1. AlB2-type CaGa2 in P6/mmm: r²SCAN (remark: the lattice has imaginary phonons at 295 K in one or more functionals) lattice parameter a 4.244 Å, c-axis lattice parameter 4.389 Å [lab value: a = 4.314, c = 4.314 Å (AlB2 type)]
2. wurtzite ZnO with Sr on 4.17% of the cation sites, stress-free, one quasi-random Zn46Sr2O48 cell: r²SCAN (remark: not checked against measurements) lattice parameter a 3.264 Å, c-axis lattice parameter 5.239 Å
3. polar orthorhombic (Pca21) HfO2 with Gd on 12.5% of the cation sites and compensating vacancies on 3.12% of the O sites, (111) film at +2% biaxial strain, one quasi-random Hf28Gd4O62 cell: LDA (remark: not checked against measurements; the polar phase is strongly distorted) lattice parameter a 5.223 Å, unit-cell parameter b 5.068 Å, c-axis lattice parameter 5.097 Å
4. Si/C co-substituted wurtzite Al0.67Sc0.33N (4.17% of cation sites Si, 4.17% of anion sites C), no applied stress, one SQS realization with cell contents Al30Sc16Si2C2N46: r²SCAN (remark: not checked against measurements) lattice parameter a 3.267 Å, c-axis lattice parameter 4.995 Å
5. B4 Al0.75Sc0.25N with 2.08% cation deficiency and 2.08% nitrogen deficiency in the form of charge-compensating vacancies, no applied stress, one SQS realization with cell contents Al35Sc12N47: r²SCAN lattice parameter a 3.236 Å, c-axis lattice parameter 4.980 Å
6. polar orthorhombic (Pca21) HfO2 with Mn on 6.25% of the cation sites and compensating vacancies on 3.12% of the O sites, stress-free, one quasi-random Hf30Mn2O62 cell: r²SCAN (remark: not checked against measurements) lattice parameter a 5.239 Å, unit-cell parameter b 5.024 Å, c-axis lattice parameter 5.086 Å
7. perovskite SrTiO3 with 1 La for Sr and 1 Al for Ti in 4 formula units, lowest arrangement found, (001) film at +1% biaxial strain, space group P1, pseudocubic axes a ≤ b: LDA (remark: not checked against measurements; for one orientation of the dopants) lattice parameter a 3.864 Å, b lattice parameter 3.864 Å, c-axis lattice constant 3.808 Å, cell volume per formula unit 56.85 Å3, avg. ∠M–X–M (X = anion linking MX₆ octahedra) 168.9 degrees, maximum absolute deviation of the lattice angles α, β, γ from 90° 0.2 degrees
8. beryllium-doped ZnO, hexagonal BN-like polymorph with planarity enforced, 41.7% cation-site doping, no applied stress, one SQS realization with cell contents Zn28Be20O48: LDA (remark: not checked against measurements) lattice parameter a 3.052 Å, c-axis lattice parameter 4.706 Å
9. Ca5Ir in Pnma, axes c < a < b: r²SCAN lattice parameter a 7.628 Å, b-axis lattice constant 15.745 Å, c-axis lattice parameter 6.797 Å
10. wurtzite GaN co-doped with Mg (16.7% of cation sites) and Hf (16.7% of cation sites), (0001) film, -2% epitaxial strain, one Ga32Mg8Hf8N48 SQS supercell: r2SCAN+rVV10 (remark: not checked against measurements) lattice parameter a 3.213 Å, c-axis lattice parameter 5.297 Å
11. TiO2:Sc (rutile, 2 Sc_Ti + 1 V_O in 8 f.u.), -2% biaxially strained (001) film, most stable arrangement identified, orthorhombic Imm2, axes as in ideal rutile, taking a ≤ b: GGA-PBEsol (remark: not checked against measurements) lattice parameter a 4.557 Å, b lattice parameter 4.557 Å, c-axis lattice constant 3.089 Å, cell volume per formula unit 32.00 Å3, maximum absolute deviation of the lattice angles α, β, γ from 90° 3.8 degrees
12. wurtzite-structure AlN with 33.3% of its cation sites occupied by Dy, no applied stress, one SQS realization with cell contents Al32Dy16N48: r2SCAN+rVV10 (remark: not checked against measurements) lattice parameter a 3.341 Å, c-axis lattice parameter 5.191 Å
13. La,F-codoped polar orthorhombic ZrO2 (Pca2₁) with La on 3.12% of cation sites and F on 1.56% of anion sites, no applied stress, one SQS realization with cell contents Zr31LaO63F: r2SCAN+rVV10 (remark: not checked against measurements) lattice parameter a 5.287 Å, unit-cell parameter b 5.083 Å, c-axis lattice parameter 5.106 Å
14. zinc blende GaN doped with 50% Sc on the cation sites, no applied stress, one SQS realization with cell contents Ga24Sc24N48: r²SCAN lattice parameter a 4.687 Å
15. perovskite modification of LaAlO3, pseudomorphic (111) layer, equibiaxial strain +2%, crystal symmetry R-3c, pseudocubic axis convention a ≤ b ≤ c: GGA-PBEsol (remark: not checked against measurements) lattice parameter a 3.815 Å, b lattice parameter 3.815 Å, c-axis lattice constant 3.815 Å, cell volume per formula unit 55.51 Å3, avg. ∠M–X–M (X = anion linking MX₆ octahedra) 165.8 degrees, maximum absolute deviation of the lattice angles α, β, γ from 90° 1.2 degrees
16. wurtzite GaN with Zn on 16.7% of the cation sites and Zr on 16.7% of the cation sites, (0001) film at 0% biaxial strain, one quasi-random Ga32Zn8Zr8N48 cell: LDA (remark: not checked against measurements) lattice parameter a 3.238 Å, c-axis lattice parameter 5.167 Å
17. layered hexagonal (held flat) AlN with Sc on 33.3% of the cation sites, with the dopants filling whole columns along c, stress-free, Al32Sc16N48 cell: LDA lattice parameter a 3.397 Å, c-axis lattice parameter 4.267 Å
18. YAg2In in Fm-3m: GGA-PBEsol lattice parameter a 6.880 Å [lab value: a = 6.914 Å (diffraction)]
19. wurtzite AlN co-doped with Be (4.17% of cation sites) and Sn (4.17% of cation sites), no applied stress, one SQS realization with cell contents Al44Be2Sn2N48: r2SCAN+rVV10 (remark: not checked against measurements) lattice parameter a 3.110 Å, c-axis lattice parameter 4.985 Å
20. titanium-doped wurtzite GaN (18.8% of the cation sites) with 6.25% compensating cation vacancies, no applied stress, one SQS realization with cell contents Ga36Ti9N48: r²SCAN (remark: not checked against measurements) lattice parameter a 3.218 Å, c-axis lattice parameter 5.158 Å
21. yttrium-doped Al0.67Sc0.33N, hexagonal BN-like polymorph with planarity enforced, 8.33% cation-site doping, epitaxial constraint: wurtzite-phase (0001), biaxial strain +1%, single quasirandom configuration, Al28Sc16Y4N48: r²SCAN (remark: not checked against measurements) lattice parameter a 3.362 Å, c-axis lattice parameter 4.542 Å
22. TiO2:Pb (rutile, 1 Pb_Ti + 1 V_O in 8 f.u.), lowest-energy arrangement identified, zero stress, space group Cm (No. 8), axes of the ideal rutile cell with a ≤ b: LDA (remark: not checked against measurements; the rutile cell is partly reconstructed) lattice parameter a 4.624 Å, b lattice parameter 4.624 Å, c-axis lattice constant 2.945 Å, cell volume per formula unit 31.45 Å3, maximum absolute deviation of the lattice angles α, β, γ from 90° 2.5 degrees
23. layered hexagonal AlN co-doped with 12.5 cat% Be and 12.5 cat% Si, held flat, no applied stress, one SQS realization with cell contents Al36Be6Si6N48: GGA-PBEsol (remark: not checked against measurements) lattice parameter a 3.236 Å, c-axis lattice parameter 4.152 Å
24. zinc blende AlN with Zn on 4.17% of the cation sites and Si on 4.17% of the cation sites, stress-free, one quasi-random Al44Zn2Si2N48 cell: GGA-PBEsol (remark: not checked against measurements) lattice parameter a 4.375 Å